First-principles data

r²SCAN+rVV10 predicts that Li3MgBeAl7Sb4Te8 in P1 has a shear modulus of 19 GPa and a Young's modulus of 49 GPa.
r²SCAN gives MgAl2O4 in Cmcm a shear modulus of 134 GPa and a Young's modulus of 334 GPa. In experiments on MgAl2O4 (spinel, Fd-3m), the shear modulus is 109 GPa and the Young's modulus is 240 GPa (ceramic, sintered, about 5% porosity).
r²SCAN+rVV10 gives Cs8PdI6 in No. 139 a shear modulus of 7 GPa and a Young's modulus of 17 GPa.
r²SCAN+rVV10 predicts that NaLiGa2Ge2Se8 in No. 81 has a shear modulus of 11 GPa and a Young's modulus of 29 GPa.
r²SCAN predicts that La2Ru in No. 62 has a shear modulus of 18 GPa and a Young's modulus of 47 GPa.
r²SCAN predicts that monoclinic MoO2 in No. 14 has a shear modulus of 133 GPa and a Young's modulus of 345 GPa.
r²SCAN predicts that VPd3 in No. 221 has a shear modulus of 87 GPa and a Young's modulus of 227 GPa. Measurements on VPd3 (I4/mmm) find a shear modulus of 75.5 GPa (ultrasonic sound velocities at 10 MHz).
r²SCAN gives NaZr2S3 in No. 164 a shear modulus of 45 GPa and a Young's modulus of 112 GPa.
r²SCAN predicts that ThRu3 in No. 194 has a shear modulus of 61 GPa and a Young's modulus of 161 GPa.
GGA-PBEsol gives TaIr4Ga3 in No. 139 a shear modulus of 86 GPa and a Young's modulus of 232 GPa.
r²SCAN+rVV10 predicts that GaOF in Pnma has a shear modulus of 40 GPa and a Young's modulus of 107 GPa.
r²SCAN predicts that Be2SbI in No. 33 has a shear modulus of 29 GPa and a Young's modulus of 69 GPa.
r²SCAN predicts that Ti3PdPt3AlGe4 in No. 160 has a shear modulus of 47 GPa and a Young's modulus of 127 GPa.
r²SCAN gives ScInTeO6 in P321 a shear modulus of 70 GPa and a Young's modulus of 183 GPa.
r²SCAN predicts that CoNi3Pt8 in No. 164 has a shear modulus of 90 GPa and a Young's modulus of 239 GPa.
GGA-PBEsol gives ScZr6TaN8 in Fm-3m a shear modulus of 163 GPa and a Young's modulus of 407 GPa.
r²SCAN+rVV10 gives Sc2Mg2Ag in No. 139 a shear modulus of 32 GPa and a Young's modulus of 81 GPa.
r²SCAN predicts that CuPtO2 in Pmmm has a shear modulus of 30 GPa and a Young's modulus of 85 GPa.
r²SCAN+U gives Ni38TeO40 in No. 8 a shear modulus of 100 GPa and a Young's modulus of 257 GPa.
r²SCAN+rVV10 predicts that SbTe2 in C2/m has a shear modulus of 9 GPa and a Young's modulus of 25 GPa.
r²SCAN predicts that Zn8FeGa3O9N3 in P1 has a shear modulus of 53 GPa and a Young's modulus of 142 GPa.
r²SCAN gives Ti5CuAl4 in No. 83 a shear modulus of 69 GPa and a Young's modulus of 173 GPa.
r²SCAN gives kappa-Hf9W4S a shear modulus of 47 GPa and a Young's modulus of 126 GPa.
r²SCAN gives Sc15VRu8Pt8 in No. 216 a shear modulus of 68 GPa and a Young's modulus of 178 GPa.
r²SCAN+rVV10 gives CsGa3Th3Te3 in No. 12 a shear modulus of 24 GPa and a Young's modulus of 59 GPa.
r²SCAN gives MnNi12Ge2Si10 in Pmmm a shear modulus of 100 GPa and a Young's modulus of 253 GPa.
r²SCAN predicts that InTaO3 in Fd-3m has a shear modulus of 84 GPa and a Young's modulus of 210 GPa.
r²SCAN gives HfTi2O6 in No. 162 a shear modulus of 121 GPa and a Young's modulus of 309 GPa.
r²SCAN predicts that CoRh3 in No. 194 has a shear modulus of 117 GPa and a Young's modulus of 305 GPa.
r²SCAN+rVV10 gives ordered CaTe0.25S0.75 in No. 12 a shear modulus of 38 GPa and a Young's modulus of 93 GPa.
r²SCAN gives BaFe10Ge5 in P4/m a shear modulus of 41 GPa and a Young's modulus of 107 GPa.
r²SCAN gives WCo5 in No. 194 a shear modulus of 110 GPa and a Young's modulus of 289 GPa.